Cd4Hg4SSeTe6 in Pmm2 | Stillinger-Weber (force field) | shear modulus (Hill average): 18.21 GPa | Young's modulus (Hill average): 48.14 GPa | highest zone-centre vibration of the computed cell: 327.4 cm⁻¹ | energy of mixing from Cd8SSeTe6 and Hg8SSeTe6 in the Pmm2 structure: -1.573 meV/atom | Poisson's ratio (Hill average): 0.322 | longitudinal speed of sound in a polycrystal: 3.157 km/s
zinc cadmium mercury selenide Zn2CdHgSe4 in P-42m, No. 111 | PBE | shear modulus (Hill average): 19.71 GPa | Young's modulus (Hill average): 52.26 GPa | highest zone-centre vibration of the computed cell: 188.6 cm⁻¹ | energy of mixing from Zn3CdSe4 and CdHg3Se4 in the P-43m structure: 7.080 meV/atom | Poisson's ratio (Hill average): 0.326 | longitudinal speed of sound in a polycrystal: 3.597 km/s
Mg4Ni3 in C2/m | MACE-MPA-0 (machine-learned potential) | shear modulus (Hill average): 24.53 GPa | Young's modulus (Hill average): 65.66 GPa | Poisson's ratio (Hill average): 0.338 | longitudinal speed of sound in a polycrystal: 5.030 km/s | transverse speed of sound in a polycrystal: 2.487 km/s | elastic Debye temperature: 327.5 K
fcc Ir in Fm-3m, No. 225 | PET-OMat-S (machine-learned potential) | shear modulus (Hill average): 214.3 GPa | Young's modulus (Hill average): 529.8 GPa | elastic constant C11: 558.3 GPa | elastic constant C12: 222.5 GPa | elastic constant C44: 252.3 GPa | Poisson's ratio (Hill average): 0.236 [experiment: shear modulus 217 GPa, Young's modulus 517 GPa (polycrystal, annealed), C11 590 GPa (fcc), C12 242 GPa (single crystal, 300 K), C44 270 GPa (0 K), Poisson's ratio 0.26 (fcc, 298 K, annealed)]
fcc Pd | PBE | shear modulus (Hill average): 38.66 GPa | Young's modulus (Hill average): 107.6 GPa | elastic constant C11: 189.5 GPa | elastic constant C12: 154.2 GPa | elastic constant C44: 64.92 GPa | Poisson's ratio (Hill average): 0.392 [experiment: shear modulus 48 GPa (polycrystal, 298 K), Young's modulus 123 GPa (polycrystal, conventional grain size), C11 227.1 GPa (cubic, single crystal), C12 176 GPa (fcc, 298 K), C44 71.7 GPa (single crystal), Poisson's ratio 0.39 (polycrystal, 295 K)]
Ga3Al2As3Sb2 in I-4m2, No. 119 | SevenNet-0 (machine-learned potential) | shear modulus (Hill average): 20.18 GPa | Young's modulus (Hill average): 53.41 GPa | elastic constant C11: 80.02 GPa | elastic constant C12: 29.45 GPa | elastic constant C13: 40.27 GPa | elastic constant C33: 73.49 GPa
GaAl3SbAs3 in Pm, No. 6 | PBEsol | shear modulus (Hill average): 35.43 GPa | Young's modulus (Hill average): 90.05 GPa | highest zone-centre vibration of the computed cell: 362.0 cm⁻¹ | energy of mixing from GaAl3Sb4 and GaAl3As4 in the Pm structure: 25.33 meV/atom | Poisson's ratio (Hill average): 0.271 | Vickers hardness (empirical estimate): 5.349 GPa
Y3AlO6 in R3 | SevenNet-0 (machine-learned potential) | shear modulus (Hill average): 64.85 GPa | Young's modulus (Hill average): 168.7 GPa | elastic constant C11: 268.8 GPa | elastic constant C12: 134.2 GPa | elastic constant C13: 87.38 GPa | elastic constant C33: 168.7 GPa
Al3P2As in Imm2 | PET-OMat-S (machine-learned potential) | shear modulus (Hill average): 44.02 GPa | Young's modulus (Hill average): 111.0 GPa
In2Al8P5Sb4As in Cm, No. 8 | MACE-MPA-0 (machine-learned potential) | shear modulus (Hill average): 29.73 GPa | Young's modulus (Hill average): 77.82 GPa | highest zone-centre vibration of the computed cell: 408.5 cm⁻¹ | energy of mixing from In2Al8P5Sb5 and In2Al8P5As5 in the Cm structure: 5.175 meV/atom | Poisson's ratio (Hill average): 0.309 | Vickers hardness (empirical estimate): 4.489 GPa
In2Ga3AlSbAs5 in Cm | PET-OMat-S (machine-learned potential) | shear modulus (Hill average): 28.91 GPa | Young's modulus (Hill average): 73.08 GPa | highest zone-centre vibration of the computed cell: 319.4 cm⁻¹ | energy of mixing from In2Ga3AlAs6 and In2Ga3AlSb6 in the Cm structure: 25.10 meV/atom
Ti2TaNiPd2Ge3 in Amm2 | PET-OMat-S (machine-learned potential) | shear modulus (Hill average): 57.81 GPa | Young's modulus (Hill average): 154.7 GPa | highest zone-centre vibration of the computed cell: 266.4 cm⁻¹ | energy of mixing from Ti2TaPd3Ge3 and Ti2TaNi3Ge3 in the Amm2 structure: 0.672 meV/atom | Poisson's ratio (Hill average): 0.338 | longitudinal speed of sound in a polycrystal: 5.060 km/s
cubic SrTiO3 in Pm-3m, No. 221 | PET-OMat-S+D3(BJ) (machine-learned potential) | shear modulus (Hill average): 113.0 GPa | Young's modulus (Hill average): 279.1 GPa | elastic constant C11: 330.6 GPa | elastic constant C12: 97.44 GPa | elastic constant C44: 110.7 GPa [experiment: shear modulus 116.78 GPa (perovskite, cubic, 298 K, Hill average of single-crystal constants, ultrasonic pulse), Young's modulus 267 GPa, C11 316 GPa (cubic perovskite), C12 102 GPa (cubic, single crystal, 298 K), C44 123.6 GPa (single crystal, 293 K, ultrasonic)]
SnGeSeTe in R3m, No. 160 | MACE-MPA-0 (machine-learned potential) | shear modulus (Hill average): 13.57 GPa | Young's modulus (Hill average): 35.11 GPa | elastic constant C11: 64.06 GPa | elastic constant C12: 20.14 GPa | elastic constant C13: 22.00 GPa | elastic constant C33: 26.04 GPa
CuAu-ordered Ga2AsP in P-4m2 | PBE | shear modulus (Hill average): 45.64 GPa | Young's modulus (Hill average): 112.0 GPa | highest zone-centre vibration of the computed cell: 331.5 cm⁻¹ | energy of mixing from GaAs and GaP in the F-43m structure: 9.504 meV/atom | Poisson's ratio (Hill average): 0.227 | longitudinal speed of sound in a polycrystal: 5.311 km/s
In2GaAl3Sb2As4 in Cm | PET-OMat-S (machine-learned potential) | shear modulus (Hill average): 30.13 GPa | Young's modulus (Hill average): 75.97 GPa | highest zone-centre vibration of the computed cell: 336.0 cm⁻¹ | energy of mixing from In2GaAl3Sb6 and In2GaAl3As6 in the Cm structure: 8.492 meV/atom | Poisson's ratio (Hill average): 0.261 | Vickers hardness (empirical estimate): 4.550 GPa